Computed values

When monoclinic La4GeAsSe2 (P2/m) is calculated with PET-OMat-S (machine-learned potential), the V/N is 29.6 Å^3/atom.
When FeSiO3 (Pbca) is measured, the volume is 10.94 Å³/atom (297 K, diffraction). When orthorhombic ferrous metasilicate (Pmma) is calculated with r2SCAN+rVV10, the V/N is 12.1 Å^3/atom.
When tetragonal ReNb8 (I4/mmm) is calculated with GGA-PBEsol, the V/N is 17.1 Å^3/atom.
When tetragonal ordered Hf0.75Zr0.25Fe (P4/mmm) is calculated with PET-OMat-S (machine-learned potential), the V/N is 15.5 Å^3/atom.
When orthorhombic AgY2Mg (Amm2) is calculated with PET-OMat-S (machine-learned potential), the V/N is 26.1 Å^3/atom.
When trigonal Au2YbLiP2 (P-3m1) is calculated with HSE06 hybrid DFT, the V/N is 19.0 Å^3/atom.
When Sr2Ca2AsBiO (I4mm) is calculated with r2SCAN meta-GGA, the V/N is 26.9 Å^3/atom.
When tetragonal Cu2AuGeTe4 (I-42m) (+2% biaxial strain parallel to (001)) is calculated with PET-MAD-S 1.6 (machine-learned potential), the V/N is 27.8 Å^3/atom.
We ran r2SCAN meta-GGA on Sc4SSe5 (C2/m) (+2.4% uniaxial strain along [100]) and found that its V/N is 24.1 Å^3/atom.
When orthorhombic ordered Ba0.5Sr0.5ZrO3 (Imm2) (uniaxial [100] strain of +1%) is calculated with rSCAN, the V/N is 14.4 Å^3/atom.
When monoclinic MoNb2O8 (C2/m) is calculated with r2SCAN meta-GGA, the V/N is 13.8 Å^3/atom.
We ran SevenNet-0 (machine-learned potential) on Zr2PtNi3In2 (P-4m2) (remark: doubtful: it relaxed to a cell whose proportions differ from the given one's by over 8%) and found that its V/N is 16.5 Å^3/atom.
When hexagonal Al3Ni2RhHf3 (P-62m) is calculated with r2SCAN meta-GGA, the V/N is 16.0 Å^3/atom.
We ran r2SCAN meta-GGA on Sr2CdAuZn4 (Pm) and found that its V/N is 22.1 Å^3/atom.
When orthorhombic NiMoTiSi3 (Amm2) is calculated with GGA-PBEsol, the V/N is 13.4 Å^3/atom.
Measurements on CCl3F3Si (C2/m) find a volume of 21.24 Å³/atom (diffraction). When monoclinic CCl3F3Si (C2/m) is calculated with HSE06+D3, the V/N is 22.0 Å^3/atom.
We ran r2SCAN meta-GGA on rhombohedral Al4Ni2PtW (R3m) (uniaxial [11-20] strain of +1.5%) and found that its V/N is 13.4 Å^3/atom.
We ran r2SCAN meta-GGA on trigonal ordered Hf0.5Ti2.5C2 (P3m1) (under an applied pressure of 8 GPa) and found that its V/N is 12.2 Å^3/atom.
We ran r2SCAN meta-GGA on cubic RhCuCs2F6 (Fm-3m) and found that its V/N is 15.5 Å^3/atom.
We ran PET-OMat-S (machine-learned potential) on monoclinic ordered In0.125Al0.875As0.875P0.125 (Cm) and found that its V/N is 23.8 Å^3/atom.
When monoclinic Ni5Co (C2/m) is calculated with EAM (force field), the V/N is 10.9 Å^3/atom.
When trigonal CoFeSi (P3m1) (+2% biaxial strain parallel to (11-20)) is calculated with GGA-PBEsol, the V/N is 10.8 Å^3/atom.
When hexagonal GaV2B (P6_3/mmc) is calculated with r2SCAN meta-GGA, the V/N is 12.3 Å^3/atom.
We ran EAM (force field) on monoclinic Ni3Pd3Co2 (Pm) and found that its V/N is 12.7 Å^3/atom.